Crystal & Space group & Theory & Volume [Å³/atom] & expt. \\
\hline
BaHo$_2$O$_5$Zn & Pnma & PBE0 & 13.6 & volume 13.85 Å³/atom (diffraction) \\
BaIn$_2$La$_2$S$_7$ & Pbam & vdW-DF2 & 26.9 & - \\
B3 BeTe & - & hybrid DFT (HSE06) & 22.4 & - \\
AlI$_3$ & P2$_1$/c & DFT (PBE) & 54.9 & volume 41.17 Å³/atom (diffraction) \\
B$_3$Ca$_4$GdO$_{10}$ & Cm & DFT (r2SCAN) & 12.5 & volume 12.49 Å³/atom (diffraction) \\
alpha-IrV & - & HSEsol & 13.3 & volume 13.67 Å³/atom (diffraction) \\
trogtalite (CoSe$_2$) & - & rVV10 & 17.6 & volume 16.76 Å³/atom (diffraction) \\
Cs$_2$In$_2$O$_{16}$Te$_6$ & P-1 & r2SCAN+D3 & 17.9 & volume 17.95 Å³/atom (298 K, diffraction) \\